{"formula": "CuSbS2", "sg": "Pnma", "case": "+5.4% shear strain between [100] and [001]", "xc": "DFT (LDA)", "electron band mass [m0]": 0.67}
{"formula": "Ge4Si3C", "sg": "Cm, no. 8", "case": "(001) plane strained biaxially by -2.4%", "xc": "GFN1-xTB (tight binding)", "density of states within about 0.2 eV of the Fermi energy [states/eV per atom]": 0.194, "E_strain [meV atom⁻¹]": 9.982, "mean in-plane normal stress in the tension-positive convention [GPa]": -3.193}
{"formula": "β-Co", "xc": "DFT (LDA)", "remark": "doubtful", "density of states within about 0.4 eV of the Fermi energy [states/eV per atom]": 2.085}
{"formula": "Au2Ga", "sg": "I4/mmm, no. 139", "xc": "LAK", "average volume per atom [Å³/atom]": 18.5, "experiment": "Au2Ga (Cmc21): volume = 16.81 Å³/atom (diffraction)"}
{"formula": "NbMoO5", "sg": "Amm2, no. 38", "case": "(001) plane strained biaxially by -1.5%", "xc": "DFT-PBEsol", "cell parameter a [Å]": 3.739, "lattice constant b [Å]": 3.776, "lattice parameter c [Å]": 13.07, "crystal density [g cm⁻³]": 4.840, "average distance from each atom to its closest neighbor [Å]": 1.876, "smallest first-neighbour distance of niobium [Å]": 1.801}
{"formula": "PbSi3C2Ge2", "sg": "P3m1, no. 156", "xc": "PET-OMAD-S (machine-learned potential)", "E_form [eV/atom]": 0.21}
{"formula": "Zr3Ge3N8", "sg": "R3, no. 146", "case": "cell parameters taken from Zr3Si3N8", "xc": "DFT (r2SCAN)", "average distance from each atom to its closest neighbor [Å]": 1.885, "mean distance d_avg of the 4 nearest atoms from the Ge site [Å]": 1.853}
{"formula": "inverse perovskite La3InN", "case": "at 1 GPa", "xc": "DFT (LDA)", "average volume per atom [Å³/atom]": 25.6, "experiment": "La3InN (Pm-3m) at ambient pressure: volume = 26.96 Å³/atom (diffraction)"}
{"formula": "CoAuGe2", "sg": "Pmn21", "case": "-1.5% uniaxial strain along [100]", "xc": "DFT-PBE", "cell parameter a [Å]": 3.586, "lattice constant b [Å]": 5.783, "lattice parameter c [Å]": 6.171, "crystal density [g cm⁻³]": 10.41, "average distance from each atom to its closest neighbor [Å]": 2.446, "smallest first-neighbour distance of gold [Å]": 2.484}
{"formula": "ordered Sc0.5Al0.5N", "sg": "P3m1, no. 156", "case": "(0001) plane strained biaxially by -1.5%", "xc": "hybrid DFT (HSE06)", "theoretical smallest direct gap [eV]": 4.369}
{"formula": "ilmenite-type MnGeO3", "sg": "R-3", "case": "at 5 GPa", "xc": "hybrid DFT (HSE06)", "theoretical smallest direct gap [eV]": 3.748, "highest spin moment of any atom [Bohr magnetons]": 4.549, "experiment": "MnGeO3 (R-3): ordered moment = 4.6 μB (for Mn, at 4.2 K, by neutron diffraction, on a powder)"}
{"formula": "Pb2ZrTiO6", "sg": "Pmm2, no. 25", "case": "initial structure: Pm", "xc": "SevenNet-l3i5 (machine-learned potential)", "energy relative to the Pmm2 phase [meV atom⁻¹]": 0.00}
{"formula": "NiCu2Al", "sg": "P2/m, no. 10", "case": "(010)-plane biaxial strain: +3.6%, cell clamped out of plane", "xc": "DFT-PBEsol", "average distance from each atom to its closest neighbor [Å]": 2.549, "smallest first-neighbour distance of copper [Å]": 2.549, "largest Cu–ligand distance in the first coordination shell [Å]": 2.706}
{"formula": "V4FeS8", "sg": "F-43m, no. 216", "xc": "DFT-PBEsol", "magnetic moment [μ_B/atom]": 0.35}
{"formula": "Sr2RuNbO6", "sg": "P4/mmm, no. 123", "xc": "DFT (r2SCAN)", "remark": "doubtful: it includes the strain energy of another functional's geometry", "E_form [eV/atom]": -2.63}
{"formula": "InGaSbAs", "sg": "P3m1, no. 156", "xc": "DFT (r2SCAN)", "remark": "doubtful: it includes the strain energy of another functional's geometry", "E_form [eV/atom]": -0.25}